Calculated properties

trigonal ordered Ga0.5Al0.5N (P3m1, #156) by PET-OMAD-S+D3(BJ) (machine-learned potential) → volume 10.7 Å³/atom
orthorhombic dibarium silicate (Pnma, #62) by PBEsol → computed Eg^dir 4.897 eV
HfZrO4 (P-4m2), -1.6% biaxial strain in the (001) plane by PBE → softest optical mode frequency at q = 0 (negative if unstable) 90.80 1/cm, mean high-frequency relative permittivity 5.239, static refractive index n(0) averaged over directions 2.289, extraordinary minus ordinary refractive index -0.101
monoclinic Zn2MgO3 (Cm, #8), (001) plane strained biaxially by -1.5% by PET-OMAD-S (machine-learned potential) → strain energy Es 2.810 meV atom⁻¹, mean biaxial stress (tension positive) -2.570 GPa
hcp nickel (P63/mmc, #194) by LDA → total magnetic moment per atom 0.61 μB per atom; vs experimental value: Ni (Fm-3m): saturation moment per atom = 0.6 μB (bulk value)
trigonal ordered Cd0.5Zn0.5O (P3m1, #156) by PBE (remark: doubtful: the gap is so narrow that the bands may be crossed or inverted) → computed Eg^dir 0.061 eV
CaGa2Al2 (Imm2) by MACE-MPA-0 (machine-learned potential) → softest optical mode frequency at q = 0 (negative if unstable) 53.96 1/cm
SnSSe, free-standing 2D crystal, in-plane εxx = εyy = +2% by PBE → E_vac − E_VBM 6.16 eV
Mg2SnSiO6 (R3), +3% biaxial strain in the (0001) plane, other dimensions held by PBE → conduction-band effective mass 0.33 m0
InSbNi2O6 (R3), -1% biaxial strain in the (0001) plane by PW91+U → total magnetic moment per atom 0.00 μB per atom
ordered InSe0.5S0.5, free-standing 2D crystal by PBE0@PBE → computed bandgap energy 3.40 eV
γ′-trinickel aluminide (Pm-3m, #221), at 8 GPa by EAM (force field) → volume 10.6 Å³/atom
tetragonal NbHf3O8 (P-4m2, #115) by PBE → theoretical density 9.311 g cm⁻³, average nearest-neighbor distance ⟨dNN⟩ 2.062 Å, lattice parameter along the a axis 3.596 Å, unit-cell edge length c 10.43 Å, mean distance between the niobium site and the 4 closest atoms 2.045 Å
inverse perovskite PbBa3O (Pm-3m, #221) by CHGNet 0.3.0 (machine-learned potential) → volume 34.2 Å³/atom; vs experimental value: volume = 32.54 Å³/atom (diffraction)
CoPt2NiSi4 (Pm), at 3 GPa by r²SCAN → first-shell Ni bond distance (max.) 2.836 Å, volume strain εV -1.453 %
beta-brass (ZnCu) by PBEsol → volume 12.4 Å³/atom; vs experimental value: volume = 12.77 Å³/atom (diffraction)